Q: What does PBEsol give for Mn-site Ti (TiMn) in Mn4 Rh1 Ta1 (F-43m) (site fraction 1/16) (remark: doubtful: the average over energy may be far from the value at the Fermi level itself, and can even change the other way)?
A: The density of states N(E) averaged over approximately EF ± 0.4 eV is 1.238 states/eV per atom.

Task: estimate the r2SCAN+SOC result for Bi substituting for Sn in ScPt9Sn2 (P4/mmm) (1 in 4) (remark: doubtful: it includes the strain energy of another functional's geometry).
Answer: substitution energy 1.91 eV

Q: What does AM05 give for a (11-20) film of HgSnBi2 (about 9 Å thick ({110} on the underlying cubic axes))?
A: The work function Φ is 4.01 eV.

Task: estimate the OFR2 result for the neutral Pd vacancy (VPd) in Ni4 Pd1 Ti1 (F-43m) (supercell size: 24 atoms).
Answer: density of states N(E) averaged over approximately EF ± 0.4 eV 1.047 states/eV per atom

Task: estimate the HSE06 result for W2Ru3Ir3 (P-6m2).
Answer: density of states N(E) averaged over approximately EF ± 0.4 eV 0.327 states/eV per atom

Q: What does PBEsol give for C4 Hf5 N1(100) (C2/m) (4.7-Å-thick slab)?
A: The work function Φ is 4.25 eV.

Task: estimate the r2SCAN+D3(BJ)-ATM result for the (001) surface of V2Al3 (P4132) (6.6 Å film).
Answer: specific surface energy 2.04 J/m^2

Task: estimate the PBEsol result for N-site P (PN) in rock-salt CeN (25% P doping) (remark: doubtful).
Answer: M_tot per cell 0.838 μB

Q: What does HSE12s give for Ba1 P2 Zr1(11-20) (R-3m) (7.8-Å-thick slab)?
A: The calculated minimum vertical band gap is 0.831 eV.

Task: estimate the r2SCAN result for N4 Nb1 O4 Ta3 (Cm).
Answer: average distance from Ta to its 6 nearest neighbors 2.063 Å and average distance from Nb to its 6 nearest neighbors 2.049 Å

Q: What does HSE06 give for Cd3 S3 Te1 Zn1(11-20) (P3m1) (8.3-Å-thick slab)?
A: The electron affinity is 3.69 eV.

Q: What does PBEsol+DMFT give for La3MnGaSe7 (P63) (remark: not the ground state)?
A: The largest local d moment surviving at long times in the paramagnet is 4.726 μB and the largest equal-time local magnetic moment of any d shell is 4.755 μB.

Task: estimate the PBEsol result for Pd1 Ta8 (I4/mmm).
Answer: min. optical phonon freq. at Γ (imag. as negative) 90.85 cm^-1

Q: What does r2SCAN give for AlB2-type TaB2 (P6/mmm)?
A: The density of states N(E) averaged over approximately EF ± 0.4 eV is 0.326 states/eV per atom.

Q: What does rVV10 give for Sn-site Se (SeSn) in 4H-SnS2 (25% Se doping)?
A: The calculated maximum gap around the Fermi energy is 0.625 eV and the calculated electronic gap between occupied and empty levels is 0.625 eV.
Experiment gives undoped SnS2 (4-layer polytype, P63mc) a band gap of 2.22 eV (optical absorption).

Q: What does HSE06 give for C2 Sc1 Se2 Y3(11-20) (P3m1) (3.7-Å-thick slab)?
A: The mean nearest-neighbour distance is 2.338 Å, the film thickness measured between the outermost atomic centers is 2.503 Å and the minimum interatomic distance is 2.091 Å.

Q: What does MVS give for a two-dimensional structure of C5 Ge2 Si3 (remark: doubtful)?
A: The work function Φ is 4.71 eV.

Q: What does OFR2 give for O4 Sn1 Zr1 (C2/c)?
A: The calculated minimum vertical band gap is 3.711 eV.

Task: estimate the r2SCAN result for Al1 Cu1 Ti1 (P-6m2).
Answer: unit-cell edge length a 4.186 Å, length of lattice vector c 2.895 Å, D_calc 5.230 g/cc, mean nearest-neighbour distance 2.550 Å and minimum interatomic distance 2.417 Å

Q: What does rev-vdW-DF2 give for a two-dimensional structure of Sb4 Se3 Te3 (Cm) (1 ML) (remark: doubtful)?
A: The E_vac − E_VBM is 5.36 eV.

Q: What does r2SCAN+D3(BJ) give for Te-site I (ITe) (site 2 of 2) in In4 S1 Se1 Te2 (R3m) (site fraction 1/8)?
A: The calculated maximum gap around the Fermi energy is 0.618 eV and the calculated electronic gap between occupied and empty levels is 0.000 eV.

Task: estimate the r2SCAN+rVV10 result for Re3 S3 Se2 Te1 (Cm).
Answer: volume per atom 20.1 Å³ per atom

Q: What does r2SCAN give for Ag1 Au4 Ba2 Ga3 (P-4m2)?
A: The unit-cell edge length a is 4.711 Å and the length of lattice vector c is 10.50 Å.

Q: What does r2SCAN+D3(BJ) give for InAl4AsSb3P (Cm) (remark: doubtful: it includes the strain energy of another functional's geometry)?
A: The ΔE_mix vs. Imm2 InAl4AsSb4 and Imm2 InAl4AsP4 is 31.70 meV per atom.